| compound | space group | case | theory | remark | result | measured |
|---|---|---|---|---|---|---|
| NaNO$_2$ | Imm2, no. 44 | - | r2SCAN | - | theoretical direct band gap 3.027 eV | optical gap 3.14 eV (293.15 K, optical absorption edge) |
| tetragonal scheelite BiVO4 | I41/a | +1% uniaxial strain along [001] | r2SCAN | - | V/N 13 A^3/atom | unstrained BiVO4 (Pbcn): volume 13.51 Å³/atom (diffraction) |
| NbMo2 | P4/nmm | - | PET-MAD-S 1.6 (machine-learned potential) | - | bulk modulus B$_0$ 155 GPa | - |
| Ca$_2$MgAu | Cmmm, no. 65 | - | LDA | - | V/N 25 A^3/atom | - |
| PdPtTe$_{10}$ | P$\bar{1}$, no. 2 | - | r²SCAN+SOC | doubtful: it includes the strain energy of another functional's geometry | E$_{form}$ -0.1 eV atom⁻¹ | - |
| RbMgP | P4/nmm, no. 129 | - | r2SCAN | - | m$_e$* 0.21 m_0 | - |
| Ta4Rh4Ga2BiSb | I-4 | - | HSE06 | - | theoretical bandgap 1.4 eV | - |
| InHOSe | P2$_1$/m, no. 11 | - | r2SCAN | - | E$_{form}$ -1.1 eV atom⁻¹ | - |
| palmierite-type Sr$_3$V$_2$O$_8$ | - | - | LDA | - | V/N 13 A^3/atom | volume 14.10 Å³/atom (diffraction) |
| CsNa2P | Pmmn | - | PBEsol+D3(BJ) | - | harmonic mean of the directional hole effective masses 1.221 m_0; polycrystalline shear modulus in the Voigt-Reuss-Hill approximation 10.02 GPa; E$_{Hill}$ 25.69 GPa; Poisson's ratio (Hill) 0.282; aggregate compressional wave velocity V$_P$ 3.308 km/s | - |
| CsNa$_2$Bi | Pmmn, no. 59 | - | PBEsol | without LO-TO splitting | highest phonon wavenumber at q = 0 (without LO–TO splitting) 177 1/cm | - |
| ZrZn$_6$ | Fm$\bar{3}$m, no. 225 | - | PBEsol | without LO-TO splitting | highest phonon wavenumber at q = 0 (without LO–TO splitting) 241 1/cm | - |
| Mo2HfWS8 | No. 187 | - | PBEsol+DMFT | - | long-time d-shell moment in the paramagnet (maximum over sites) 0.052 Bohr magnetons; maximum instantaneous local moment of a d shell 1.738 Bohr magnetons; quasi-particle mass in units of the bare band mass 1.008 | - |
| YTiNO2 | I212121 | - | r²SCAN+D3(BJ) | - | E$_{form}$ -3.0 eV atom⁻¹ | - |
| ordered Si$_{0.5}$Sn$_{0.5}$ | Iba2, no. 45 | - | r2SCAN | doubtful; metallic, and in good metals electrons carry most of the heat; the lattice part leaves out scattering by electrons, so may be too high | directionally averaged lattice thermal conductivity at 300 K without isotope scattering 9.293 W m-1 K-1 | - |
| Li$_2$AcAlSe$_3$S | Cm, no. 8 | - | PBEsol | - | m$_e$* 0.60 m_0 | - |
| SrPbTi$_2$O$_6$ | Pmm2, no. 25 | - | r2SCAN | - | crystal density 6.532 g/cm³; mean nearest-neighbour distance 2.018 Å; lattice parameter along the a axis 3.895 Å; length of lattice vector b 7.807 Å; Sr-site bond length averaged over the 8 nearest neighbours 2.684 Å | - |
| ordered Y$_2$Hf$_{0.5}$Zr$_{0.5}$N$_3$ | C2/m, no. 12 | -1.2% (001) biaxial strain | TM | - | near-Fermi-level density of states (DOS, window half-width ≈ 0.4 eV) 0.189 states/eV per atom | - |
| ordered CdSnP$_{0.5}$As$_{1.5}$ | C2, no. 5 | - | LDA | doubtful: it includes the strain energy of another functional's geometry | E$_{form}$ -0.1 eV atom⁻¹ | - |
| CuSiO$_3$ | Pmma, no. 51 | +3% uniaxial strain parallel to [010] | PET-OMat-S+D3(BJ) (machine-learned potential) | not the ground state | V/N 12 A^3/atom | unstrained CuSiO3 (R-3): volume 15.50 Å³/atom (diffraction) |
| ordered In$_{0.25}$Al$_{0.75}$P$_{0.5}$As$_{0.5}$ | R3m, no. 160 | pressurized to 6 GPa | PBEsol | - | ε(0) 11 | - |
| HfSnSe2Te2 | P-3m1 | - | LDA | - | V/N 26 A^3/atom | - |
| BaSrCa$_2$Zn | P4/mmm, no. 123 | - | PET-OMat-S (machine-learned potential) | - | V/N 45 A^3/atom | - |
| TiTaAl2 | Pmmm | - | LDA | - | near-Fermi-level density of states (DOS, window half-width ≈ 0.2 eV) 0.627 states/eV per atom; average band velocity magnitude at E$_F$ 4.251 10⁵ m/s | - |
| LaYP$_2$ | P4/mmm, no. 123 | - | PBEsol | - | bulk modulus B$_0$ 83 GPa | - |
| Fr2AuScBr2Cl4 | I4/mmm | - | AM05 | - | E$_{form}$ -1.5 eV atom⁻¹ | - |
| NbRh$_2$Al | P4/mmm, no. 123 | - | HSE06 | - | θ$_D$ from elastic constants 478.6 K | - |
| ScTa$_3$Zr$_2$ | P$\bar{6}$2m, no. 189 | - | r²SCAN+SOC | - | near-Fermi-level density of states (DOS, window half-width ≈ 0.2 eV) 1.236 states/eV per atom | - |
| Rb$_4$RuO$_4$ | C2/m, no. 12 | shear strain of +1.12% between the [100] and [010] directions | SCAN+rVV10 | - | maximum site-projected spin moment 1.328 Bohr magnetons | - |
| Sr$_2$CaSnSe$_4$ | P2/m, no. 10 | - | r2SCAN | - | V/N 29 A^3/atom | - |
| MgLa2FeO6 | R-3 | - | HSE06 | - | V/N 11 A^3/atom | - |
| TaB$_4$ | P6$_3$/mmc, no. 194 | - | HSE06 | - | lowest ω$_{opt}$(Γ) (< 0 if imaginary) 102.9 1/cm | - |